formula, space group, case, functional, result
BaZrN2, P4/nmm, -, DFT-r2SCAN, energy of formation -1.54 eV/atom
Na3SeF, Pm-3m, -, DFT-HSE06, calculated band gap 3.18 eV
Al₂GeMg₂Te₃, "P2₁, #4", carriers: holes, "HSE06 with spin-orbit coupling where it matters, averaged at 300 K, over all directions", mean hole mass in HSE06 0.55 mₑ
Al₂O₈PV, "C2, #5", -, DD-r²SCANH, calculated band gap 8.00 eV
PdAs2, Pnnm, (100) surface, r²SCAN+rVV10, work function 4.90 eV
CaMgS₄Sn, "Pnma, #62", -, "a hybrid's calculation of manganese's light (HSE06 ΔSCF on r²SCAN+U's structure, scaled to measurement)", energy of Mn²⁺'s emission 1.64 eV
AsNThZn, "P4/nmm, #129", -, r²SCAN+rVV10, energy of formation -1.34 eV/atom
Al₇Co₈, "P-3m1, #164", -, DFT-r2SCAN, volume 11.3 Å³/atom
CoNbSi, "Pnma, #62", "(013) surface, no spin", DFT-r2SCAN, surface energy 2.84 J/m2
CuMnCrO4, P4122, -, r²SCAN+U, volume 10.3 Å³/atom
Al₃MoNbSi₃Ti, "Fdd2, #43", -, DFT-r2SCAN, density 4.97 g/cm³; energy above competing phases 133 meV/atom; cohesive energy 5.03 eV/atom; states at Fermi level 0.34 per eV per atom
Ac₃Se₂Te₂, "I2₁3, #199", -, r²SCAN+rVV10, surface energy of the lowest termination of the easiest face 0.42 J/m²
Ag3Al2C, P63/mmc, (10-10) surface, DFT-r2SCAN, surface energy 1.01 J/m2
BrGd₃O₈Si₂, "Ima2, #46", -, DFT-r2SCAN, energy of formation -3.39 eV/atom
AlCNW, "P6₃mc, #186", -, DD-RSH-CAM with spin-orbit coupling, calculated excess of the least direct gap over the band gap by DD-RSH-CAM 1.04 eV
Be₄O₇SnSr, "F-43m, #216", -, r²SCAN+rVV10, calculated band gap 4.93 eV
Li2Ga2TiGeO8, R3, -, DFT-r2SCAN, density 3.74 g/cm³; energy above competing phases 28 meV/atom; cohesive energy 5.23 eV/atom
Ac₂O₄SiTe, "Pbcm, #57", -, DFT-HSE06, calculated band gap 3.46 eV
Mg₂P₆Se₉Zn₁₆, "F222, #22", start: r²SCAN, GW (G0W0@r²SCAN), calculated band gap 2.05 eV
Mg₂Ni₃Pt, "P6₃/mmc, #194", (10-12) surface, DFT-r2SCAN, work function 4.02 eV
Fe4Co, I4/mmm, -, DFT-r2SCAN, shear modulus 93 GPa; Young's modulus 240 GPa
K₂P₃, "Fmmm, #69", -, r²SCAN+rVV10, volume 27.9 Å³/atom
Ni₂YZn₃, "P6/mmm, #191", "(20-21) surface, no spin", DFT-r2SCAN, work function 4.16 eV
Mg₂O₅Sc₂, "R-3m, #166", (0001) surface, r²SCAN+rVV10, surface energy 0.20 J/m2